Calculated properties

tetragonal SrHfO3 (I4/mcm), (100) surface, 8.6 Å film; HSE06@PBE; electron affinity 1.93 eV
InSb (#205), (001) surface plane, 4.0 Å thick film; r2SCAN; electron affinity 3.70 eV [expt.: InSb (F-43m): electron affinity = 4.59 eV]
LaCl3, (0001)-oriented film, ~9 Å thick, outermost Cl replaced by Br; PBE; electron affinity 3.71 eV
SiO2 (C2221), (110) surface, 13.0 Å film; PBE; electron affinity 4.51 eV [expt.: SiO2 (amorphous): electron affinity = 0.9 eV (300 K, approximate)]
m-HfO2, (010) surface plane, 7.8 Å thick film; PBE0@PBE; electron affinity 1.26 eV [expt.: HfO2 (phase not stated): electron affinity = 2.5 eV]
Ga2AlAs3 (Imm2), (100) surface, 10.0 Å film; HSE06@PBE; electron affinity 4.04 eV
ordered Ge0.5Si0.5O2 (#4), (100) surface plane, 4.4 Å thick film; PBE; electron affinity 4.15 eV
HfSSe (#156), isolated sheet, 1L; PBE+D3(BJ); electron affinity 5.00 eV
ordered GaTe0.5Se0.5 (#156), isolated sheet, 3-layer stack; LDA (remark: doubtful); electron affinity 5.11 eV
Ge2SiN4 (P21/m), (010) surface, 4.6 Å film; PBEsol; electron affinity 5.53 eV
CdCl2-type MgCl2, isolated sheet, 3-layer stack; PBE+D3(BJ); electron affinity 2.30 eV
ordered GeS0.25Te0.625Se0.125, isolated sheet; revTPSS (remark: doubtful); electron affinity 3.40 eV
Sn2S3Se, sheet; r2SCAN; electron affinity 5.25 eV
Pb3S2Se (#164), (10-10) surface plane, 7.3 Å thick film; HSE03; electron affinity 4.03 eV
HfZrPtS6, sheet; PBE; electron affinity 4.98 eV
ordered Hg0.5Zn0.5Se0.5Te0.5 (#160), (11-20) surface plane, 8.8 Å thick film; HSE06; electron affinity 4.01 eV